DFT results

Formula	Space group	Case	Theory	Computed bandgap energy [eV]	experiment
Sc5Ag4In	P4/mmm	+0.75% biaxial strain in the (001) plane	TPSS	0.0	-
ordered Al0.5Ga0.5N	R-3m, rhombohedral	-	WC	2.3	-
C2As2F12N2Te4	P21/c, monoclinic	pressure: 4 GPa	DFT (PBEsol)	1.4	-
Cu2CdGeSe2Te2	Fmm2, orthorhombic	[100] axis strained uniaxially by -2.4%	r2SCAN meta-GGA	0.0	-
SrMg2Ir4Si4	I-42m, tetragonal	pressure: 2.5 GPa	DFT (PBEsol)	0.0	-
MoSeTe	P-3m1, trigonal	-	HSE06+D3(BJ)	0.8	-
Ga2TaBiO8	Cmmm, orthorhombic	pressure: 6 GPa	HSE06 hybrid DFT	1.9	-
C6H6N2OS2	P21, monoclinic	pressure: 1 GPa	HSE06+D3(BJ)	2.7	-
SnPtO4	Cmmm, orthorhombic	-	r2SCAN meta-GGA	0.2	-
TiCr5Ge2	P-4m2	at 12 GPa	LAK	0.0	-
C6H3Cl3	C2/c, monoclinic	pressure: 3 GPa	HSEsol	4.2	-
NiAg2CuO4	P2/m, monoclinic	(001) biaxial strain, ε = -0.5%	r2SCAN meta-GGA	0.0	-
α-YSF	P4/nmm	-	B3PW91	2.7	-
TiNbGaC	Pm, monoclinic	-	DFT-LDA	0.0	-
TaTiVHfS8	P2/m	-	rev-vdW-DF2	0.0	-
Cs2AuBi	Cmcm, orthorhombic	(001) biaxial strain, ε = -1.5%	HSE06 hybrid DFT	1.3	-
AgAlO2	P63/mmc, hexagonal	-	HSE06 hybrid DFT	2.9	AgAlO2 (orthorhombic β, Pna21): band gap = 2.95 eV
Sr2PbB3P3O15	C2, monoclinic	[100] axis strained uniaxially by +3%	HSEsol	6.4	-
CuInSe2	P-4m2, tetragonal	-	r2SCAN meta-GGA	0.0	CuInSe2 (chalcopyrite, I-42d): band gap = 1.04 eV (300 K)
C12H14N4O2	P21/c, monoclinic	pressure: 6 GPa	r2SCANh	3.9	-
NaLiCa2Br6	R3	on the lattice of NaLiCa2Cl6	HSEsol	6.1	-
CoNi4Ag3	Cmmm, orthorhombic	-	DFT (PBEsol)	0.0	-
monoclinic AgCNS	-	-	HSE06 hybrid DFT	3.5	AgCNS (C2/c): band gap = 3.4 eV (powder, nanostructure, diffuse reflectance)
TiSe2	R-3m, rhombohedral	pressure: 2 GPa	HSE06+D3(BJ)	0.0	TiSe2 (P-3m1) at ambient pressure: band gap = 0.07 eV
Sr2Pt6Sn	C2/m, monoclinic	-	HSE06 hybrid DFT	0.0	-
Rh2Pt4In7Sn	Pm, monoclinic	[100] axis strained uniaxially by -0.8%	HSE12	0.0	-
CoAs2O6	P-31m	-	optPBE-vdW	0.6	-
RbAg3I6	Cmmm, orthorhombic	pressure: 6 GPa	MS-PBEl	0.0	-
RhCu5	P2/m, monoclinic	-	PBEsol+DMFT	0.0	-
ZnIn4As4S	R3m	on the lattice of ZnGa4As4S	HSE06 hybrid DFT	1.1	-
InSbS3	P3m1, trigonal	-	N12-SX	1.4	-
Nb3TeI7	P3m1, trigonal	-	DFT-LDA	0.4	-